A substitutional palladium impurity at the gold site (Pd_Au) in Au2Zn3 (P-3m1, No. 164) (sublattice concentration 1/18) was studied in r²SCAN, where its lattice constant a equals 4.317 Å, its lattice constant c equals 5.292 Å, its mean distance from the doped site to its 11 nearest neighbours equals 2.700 Å and its change in volume per atom equals -0.376 %. Within r²SCAN, Si substituting for Ga in Ba2Mg2Ga (P-1) (1 in 6) is found to have a lattice constant a of 7.081 Å, a lattice constant b of 7.082 Å, a lattice constant c of 7.991 Å, a mean distance from the doped site to its 4 nearest neighbours of 2.876 Å and a change in volume per atom of -0.906 %. Within r²SCAN, a substitutional silicon impurity at the gallium site (Si_Ga) (site 1 of 3) in ordered In0.375Ga0.375Al0.25Sb (Cm, No. 8) (sublattice concentration 1/9) is found to have a lattice constant a of 7.745 Å, a lattice constant b of 4.467 Å, a lattice constant c of 29.19 Å, a mean distance from the doped site to its 4 nearest neighbours of 2.674 Å and a change in volume per atom of 0.373 %. Sr2PdNi3As4 (P-4m2, No. 115) was studied in r²SCAN, where its lattice constant a equals 4.286 Å and its lattice constant c equals 9.695 Å. TaAl7 (Fm-3m) was studied in r²SCAN, where its lattice constant a equals 7.995 Å. In the lab, SrFe2OS2 (Pmmn) shows a = 3.869 Å (10 K, neutron powder diffraction, on the paper's own axes). Within r²SCAN, SrFe2OS2 (Pmmn) (remark: not the ground state) is found to have a lattice constant a of 3.804 Å, a lattice constant b of 9.305 Å and a lattice constant c of 6.414 Å. Within r²SCAN, MgLaNiAl (Cmc21) is found to have a lattice constant a of 4.408 Å, a lattice constant b of 9.836 Å, a lattice constant c of 7.516 Å, a density of 5.073 g/cm³, a mean distance to the nearest neighbour of 2.604 Å and a shortest distance between two atoms of 2.603 Å. A substitutional lead impurity at the magnesium site (Pb_Mg) (site 4 of 4) in Ca3Mg7Ag4 (C2/m, No. 12) (sublattice concentration 1/21) was studied in r²SCAN, where its lattice constant a equals 16.89 Å, its lattice constant b equals 4.549 Å, its lattice constant c equals 10.51 Å, its mean distance from the doped site to its 3 nearest neighbours equals 2.963 Å and its change in volume per atom equals 0.334 %.